Calculated properties

polar orthorhombic zirconia / HSE06@PBE / calculated widest band gap in the vicinity of the Fermi level 5.929 eV / calculated energy gap between occupied and unoccupied states 5.929 eV; vs experiment: ZrO2 (phase not stated): band gap 5.7 eV (approximate)
NaBiF₂Br₂ [P4mm], neutral Br on the Na site, under +2% of biaxial strain in the (001) plane, 24-atom cell / PBE (remark: doubtful) / calculated widest band gap in the vicinity of the Fermi level 0.438 eV
2H-WS2 [P63/mmc] / LDA / calculated widest band gap in the vicinity of the Fermi level 0.747 eV / calculated energy gap between occupied and unoccupied states 0.747 eV; vs experiment: band gap 1.35 eV (2H)
Sb₂SSeI₂ [Pmn2₁], Sb-site Si (5-fold site), 1 in 8 / PBE+D3 / calculated widest band gap in the vicinity of the Fermi level 0.383 eV / calculated energy gap between occupied and unoccupied states 0.268 eV
La2Y2Lu2O9 [P3m1], neutral O vacancy (next to 3 La, 3 Lu and 6 O), 45-atom cell / HSE06+D3(BJ)-ATM / calculated widest band gap in the vicinity of the Fermi level 2.788 eV / calculated energy gap between occupied and unoccupied states 1.873 eV
Al₃PAsSb [P3m1], neutral O at an interstitial site, 24-atom cell / PBEsol / calculated widest band gap in the vicinity of the Fermi level 0.251 eV / calculated energy gap between occupied and unoccupied states 0.251 eV
zinc metasilicate [Ibam], Zn-site Mg, 1 in 8 / PBE0 / calculated widest band gap in the vicinity of the Fermi level 6.233 eV / calculated energy gap between occupied and unoccupied states 6.233 eV
BaTiO3 [Amm2], Na substituting for Ba, under +1% of biaxial strain in the (001) plane, 1 in 6 / PBE / calculated widest band gap in the vicinity of the Fermi level 1.946 eV / calculated energy gap between occupied and unoccupied states 0.000 eV; vs experiment: undoped BaTiO3 (P4mm): band gap 3.2 eV
GaAlPAs [P3m1] / HSE06@PBE / calculated widest band gap in the vicinity of the Fermi level 1.835 eV / calculated energy gap between occupied and unoccupied states 1.835 eV
GaBP₂ [R3m], under +1% of biaxial strain in the (0001) plane ({111} on the underlying cubic axes) / PW91 / calculated widest band gap in the vicinity of the Fermi level 0.622 eV / calculated energy gap between occupied and unoccupied states 0.622 eV
Pb2ZrTiO6 [I4mm], F substituting for O (site 2 of 3), 16.7% F / LDA (remark: doubtful: the moment doesn't fit the electron count, so bands are partly filled on this k-mesh) / calculated widest band gap in the vicinity of the Fermi level 2.643 eV / calculated energy gap between occupied and unoccupied states 0.000 eV
GaAl2BN4 [Aem2], neutral B-on-Al antisite (site 1 of 2), 32-atom cell / HSE06@PBE / calculated widest band gap in the vicinity of the Fermi level 4.269 eV / calculated energy gap between occupied and unoccupied states 4.269 eV